DFT results

Crystal, Symmetry, Method, Atomic volume [Å³/atom], measured
vysotskite (PdS), P42/m, r2SCAN, 17.4, volume = 17.07 Å³/atom (diffraction)
CrCl2, Pnnm, optB86b-vdW, 21.9, volume = 22.88 Å³/atom (diffraction)
ErPt3, Pm-3m, optB86b-vdW, 16.9, volume = 16.63 Å³/atom (diffraction)
Sr2CaWO6, P21/c, HSEsol, 13.5, "volume = 13.84 Å³/atom (293 K, diffraction)"
delta-yttrium sulfide, -, BEEF-vdW, 24.2, "volume = 23.57 Å³/atom (293 K, diffraction)"
Cs2HfF6, P-3m1, BLYP, 22.1, volume = 19.65 Å³/atom (diffraction)
LiCu3TiS4, P-43m, r2SCAN+D3, 17.8, -
Na3Li(SO4)2·6H2O, R3c, optB86b-vdW, 9.6, -
cubic BaSnO3, Pm-3m, HSE06, 14.0, volume = 13.87 Å³/atom (diffraction)
A7 antimony, -, optB88-vdW, 32.1, "volume = 30.21 Å³/atom (299 K, diffraction)"
rock-salt TmAs, Fm-3m, PBEsol, 22.6, volume = 23.28 Å³/atom (diffraction)
hydroxyl topaz (Al2SiO4(OH)2), Pnma, r2SCAN+D4, 8.0, -
Li2MoO3(TeO3), P2_1/c, PBE, 12.7, "volume = 12.17 Å³/atom (293 K, diffraction)"
K2EuGeSe5, P2_1/c, optB88-vdW, 28.9, "volume = 29.22 Å³/atom (167 K, diffraction)"
lacunar spinel AlV4S8, F-43m, vdW-DF3-opt2, 16.9, -
K2Mn(SO4)2·2H2O, P-1, LAK, 11.7, volume = 11.94 Å³/atom (diffraction)
red bronze KMo3O9, -, r2SCAN+rVV10, 13.2, volume = 13.59 Å³/atom (diffraction)
Ba4Ge3S9Cl2, P6_3, B3LYP, 30.7, "volume = 27.96 Å³/atom (293 K, diffraction)"
Fe2P-type palladium silicide, -, r2SCANh, 14.0, volume = 13.94 Å³/atom (diffraction)
chalcopyrite cadmium silicon arsenide, I-42d, PBE+D3, 23.7, -
EuCdGeSe4, Ama2, PBE+D3, 26.3, -
iridium triarsenide (IrAs3), Im-3, SCAN, 19.0, volume = 18.97 Å³/atom (diffraction)
LiBaB9O15, R-3c, r2SCAN+D3, 11.4, volume = 11.43 Å³/atom (diffraction)
lead hafnate (PbHfO3), Pbam, PBE, 14.5, volume = 14.12 Å³/atom (diffraction)